Simulation summary

cubic ZrPdAuSn (F-43m, #216)
functional: vdW-DF3-opt1
volume per atom: 18.6 Å³ per atom

cubic In3GaN4 (P-43m, #215)
functional: r2SCAN meta-GGA
volume per atom: 14.4 Å³ per atom

orthorhombic AtBr3 (Cmc2_1, #36), cell parameters taken from AtCl3
functional: rVV10
average nearest-neighbor distance: 2.710 Å
first-shell ⟨d⟩ at the Br site: 2.785 Å

Fr2MoOI5 (I4mm)
functional: r²SCANh
remark: not the ground state
total magnetic moment per atom: 0.11 Bohr magnetons per atom

orthorhombic PtSiS (Pca2_1, #29)
functional: r²SCAN-L
harmonic mean of the directional hole effective masses: 0.435 m_0

CsGaPH (P3m1)
functional: r2SCAN meta-GGA
remark: without LO-TO splitting
top zone-centre optical mode: 1675 cm^-1

monoclinic magnesium metagermanate (C2/m, #12)
functional: DFT (PBEsol)
harmonic mean of the directional hole effective masses: 2.879 m_0
Hill shear modulus: 69.64 GPa
VRH-averaged elastic modulus E: 176.2 GPa
polycrystalline Poisson's ratio ν (Hill average): 0.265
polycrystalline longitudinal sound velocity: 7.024 km/s
lab value: MgGeO3 (ilmenite structure, R-3): longitudinal speed of sound 7.97 km/s (polycrystal)

NaPS2 (Cc)
functional: DFT (PBEsol)
ΔHf: -0.62 eV atom⁻¹

cubic TiPd2In (Fm-3m, #225)
functional: r2SCAN meta-GGA
a: 6.401 Å
theoretical density: 9.509 g/cm³
average nearest-neighbor distance: 2.772 Å
lab value: a = 6.365 Å

tetragonal Cu3Al2 (I4/mmm, #139)
functional: r2SCAN meta-GGA
out-of-plane (c-axis) ρλ product: 11.75 10⁻¹⁶ Ω m²

cubic MgScIrCu (F-43m, #216)
functional: vdW-DF
ΔHf: -0.59 eV atom⁻¹

tetragonal YNiCdSi2 (I-4m2, #119)
functional: DFT-LDA
average DOS within approximately ±0.2 eV of the Fermi level: 0.242 states/eV per atom

tetragonal NiRh2Zn3 (P4/mmm, #123)
functional: SevenNet-0 (machine-learned potential)
ΔHf: -0.38 eV atom⁻¹

cubic Rh3Sn (Pm-3m, #221)
functional: vdW-DF3-opt1
average DOS within approximately ±0.2 eV of the Fermi level: 1.075 states/eV per atom
⟨vF⟩: 3.183 10⁵ m/s

orthorhombic BeZn3Se2Te2 (Pmm2, #25), at p = 4.5 GPa
functional: LDA+U
calculated direct gap Eg,dir: 1.682 eV

rock-salt chromium monocarbide
functional: r²SCAN-L
average DOS within approximately ±0.2 eV of the Fermi level: 0.653 states/eV per atom
⟨vF⟩: 2.401 10⁵ m/s
spin polarization near the Fermi level: 71.14 %
highest spin magnetic moment among all atomic sites: 2.023 μB

orthorhombic Sn5Si2C (Cmm2, #35)
functional: DFT-LDA
calculated electronic band gap: 0.00 eV

trigonal Ba2SrIn2 (P-3m1, #164)
functional: MACE-MPA-0 (machine-learned potential)
ΔHf: -0.32 eV atom⁻¹

tetragonal BeCN2 (I-4m2, #119)
functional: DFT-LDA
elastic modulus C33: 500.7 GPa
elastic modulus C44: 4.45 GPa
polycrystalline Poisson's ratio ν (Hill average): 0.383

hexagonal TiAl2 (P6_222, #180)
functional: r2SCAN meta-GGA
theoretical density: 3.387 g/cm³
average nearest-neighbor distance: 2.709 Å
a: 4.976 Å
lattice parameter c: 6.985 Å
average of the 10 shortest interatomic distances from the Al site: 2.826 Å
lab value: TiAl2 (I41/amd): density 3.512 g/cm³ (X-ray density)

tetragonal CaMgS2 (P4/mmm, #123)
functional: PET-OMAD-S (machine-learned potential)
elastic modulus C44: 37.18 GPa
polycrystalline Poisson's ratio ν (Hill average): 0.229
polycrystalline longitudinal sound velocity: 6.874 km/s
transverse elastic wave velocity in the polycrystal: 4.077 km/s
θD^el: 494.6 K

EuGe2-type barium disilicide, -0.8% [11-20] uniaxial strain
functional: r²SCAN+SOC
average DOS within approximately ±0.2 eV of the Fermi level: 0.282 states/eV per atom
⟨vF⟩: 5.709 10⁵ m/s
strain energy: 0.476 meV atom⁻¹
uniaxial tensile stress (negative in compression): -0.770 GPa

rhombohedral InBPSb (R3m, #160), -1% [0001] uniaxial strain
functional: vdW-DF3-opt1
volume per atom: 21.7 Å³ per atom

orthorhombic In2Ga3P4As (Imm2, #44)
functional: DFT (PBEsol)
conduction-band effective mass: 0.07 m_0